formula & space group & functional & result & measured \\
\hline
inverse spinel MgIn$_{2}$S$_{4}$ & Imma, no. 74 & revPBE & a-axis lattice constant 7.777 Å; b-axis length 7.711 Å; lattice parameter c 10.901 Å & - \\
Pb3 Y5 & P6$_{3}$/mcm, no. 193 & PBE+D3 & a-axis lattice constant 8.974 Å; lattice parameter c 6.551 Å & - \\
γ-CuTi-type ZrAg & - & r2SCANh & a-axis lattice constant 3.480 Å; lattice parameter c 6.598 Å & a = 3.471, c = 6.603 Å (B11) \\
Cu2 Sb1 & P4/nmm, no. 129 & rVV10 & a-axis lattice constant 4.069 Å; lattice parameter c 6.205 Å & a = 3.99, c = 6.09 Å (Cu2 Sb1 type) \\
half-Heusler TiNiSn & F-43m & DFT-PBE & a-axis lattice constant 5.950 Å & a = 5.941 Å (diffraction) \\
Au & - & PBE0 & a-axis lattice constant 4.129 Å & a = 4.08 Å (fcc) \\
rock-salt TiC & Fm$\bar{3}$m, no. 225 & r2SCAN0 & a-axis lattice constant 4.305 Å & a = 4.328 Å (B1 (NaCl), MC_x) \\
B11 Li6 O22 Rb5 & C2, no. 5 & DFT-HSE06 & a-axis lattice constant 11.722 Å; b-axis length 7.106 Å; lattice parameter c 13.898 Å; angle between the a and c axes 107.77 degrees & - \\
CdSc2S4 & Fd-3m & LAK & a-axis lattice constant 10.875 Å & a = 10.726 Å (experimental value from ICSD) \\
NaBa2Cu3S5 & C2/m & DFT-r2SCAN & a-axis lattice constant 16.584 Å; b-axis length 5.537 Å; lattice parameter c 10.437 Å; angle between the a and c axes 98.49 degrees & - \\
L21 Co$_{2}$FeGa & - & r2SCAN+D3 & a-axis lattice constant 5.646 Å & a = 5.741 Å (polycrystal, 295 K, powder X-ray diffraction) \\
YVO4 & I41/amd & BEEF-vdW & a-axis lattice constant 7.214 Å; lattice parameter c 6.345 Å & a = 7.105, c = 6.29 Å (wakefieldite) \\
orthorhombic CaZrO3 & Pnma & DFT-r2SCAN & a-axis lattice constant 5.771 Å; b-axis length 8.013 Å; lattice parameter c 5.579 Å & a = 5.759, b = 8.007, c = 5.583 Å (diffraction, on the paper's own axes) \\
I2 O6 Pd1 & Pbca, no. 61 & SCAN & a-axis lattice constant 5.926 Å; b-axis length 6.067 Å; lattice parameter c 14.906 Å & a = 5.839, b = 6.037, c = 15.071 Å (293 K, diffraction, on the paper's own axes) \\
chalcopyrite AgAlS$_{2}$ & - & r2SCAN+D3 & a-axis lattice constant 5.702 Å; lattice parameter c 10.277 Å & a = 5.707, c = 10.28 Å (chalcopyrite, 298 K) \\
C1 Ge1 V2 & P6$_{3}$/mmc, no. 194 & AM05 & a-axis lattice constant 2.960 Å; lattice parameter c 12.111 Å & a = 2.999, c = 12.242 Å (293 K, powder XRD) \\
CeS & Fm-3m & DFT (LDA) & a-axis lattice constant 5.567 Å & a = 5.77 Å (NaCl type) \\
Cs2 Hg1 S8 Sn3 & P2$_{1}$2$_{1}$2$_{1}$, no. 19 & PBE+D3 & a-axis lattice constant 7.692 Å; b-axis length 12.224 Å; lattice parameter c 17.990 Å & a = 7.667, b = 12.341, c = 17.901 Å (293 K, diffraction, on the paper's own axes) \\
phenacite-type Li$_{2}$WO$_{4}$ & - & MS2 & a-axis lattice constant 14.326 Å; lattice parameter c 9.541 Å & a = 14.376, c = 9.616 Å (powder X-ray diffraction) \\
trirutile CoTa$_{2}$O$_{6}$ & - & r2SCAN0 & a-axis lattice constant 4.720 Å; lattice parameter c 9.134 Å & a = 4.736, c = 9.173 Å (powder X-ray diffraction at room temperature) \\
rock-salt TaC & Fm$\bar{3}$m, no. 225 & OFR2 & a-axis lattice constant 4.457 Å & a = 4.455 Å \\
Ce1 O4 P1 & P2$_{1}$/c, no. 14 & PBE0 & a-axis lattice constant 6.464 Å; b-axis length 7.049 Å; lattice parameter c 8.202 Å; angle between the a and c axes 125.94 degrees & b = 7.025 Å (powder X-ray diffraction, on the paper's own axes) \\
Ag2 I4 Mo1 O14 & C2/c, no. 15 & BEEF-vdW & a-axis lattice constant 13.075 Å; b-axis length 6.000 Å; lattice parameter c 17.982 Å; angle between the a and c axes 98.20 degrees & - \\
antifluorite Li$_{2}$Se & - & DFT-HSE06 & a-axis lattice constant 5.973 Å & a = 6.017 Å (antifluorite) \\